First-principles data

crystal; symmetry; system; experimental value; theory; remark; result
AgCu5Sb2; Amm2; -; -; SevenNet-l3i5 (machine-learned potential); -; softest optical mode frequency at q = 0 (negative if unstable) 44.63 1/cm
FeCoNi; P3m1; -1.5% uniaxial strain along [0001]; -; PBEsol; -; atomic volume 10.5 Å^3/atom
Ti2Ag; I4/mmm; +3% uniaxial strain along [110]; -; r²SCAN; -; softest optical mode frequency at q = 0 (negative if unstable) 126.5 1/cm
chalcopyrite MgSiAs2; -; -; optical gap 1.83 eV (at an unstated temperature); HSE06@PBE; -; calculated band-gap energy 1.75 eV
ordered ZnS0.5Se0.5; P4/nmm; -; -; optB86b-vdW; -; calculated band-gap energy 0.00 eV
YVO3; P6_3/mmc; -; -; r²SCAN; -; total magnetic moment per atom 0.40 μ_B/atom
BiPSe4; Cmcm; -; -; r²SCAN; -; E_f -0.13 eV/atom
Co3Fe; Pm-3m; -; -; PBEsol; without LO-TO splitting; maximum zone-center phonon frequency (no LO-TO splitting) 309 1/cm
ordered Hf0.25Zr0.75O2; P-4m2; +1.5% biaxial strain in the (001) plane; -; PET-OMat-S (machine-learned potential); -; "E_strained − E_unstrained 8.479 meV atom⁻¹; average in-plane normal stress (+ tensile, − compressive) 7.673 GPa"
ThB6; Pm-3m; +1.6% biaxial strain in the (001) plane; -; MACE-MPA-0 (machine-learned potential); without LO-TO splitting; maximum zone-center phonon frequency (no LO-TO splitting) 1298 1/cm
CuFeCl4; -; sheet, -0.5% biaxial strain in its plane; -; SevenNet-l3i5 (machine-learned potential); -; "E_strained − E_unstrained 0.228 meV atom⁻¹; mean in-plane 2D stress (positive = tensile) -0.197 N/m"
HgBe2S3; P63mc; -; -; RPBE; doubtful; softest optical mode frequency at q = 0 (negative if unstable) 24.10 1/cm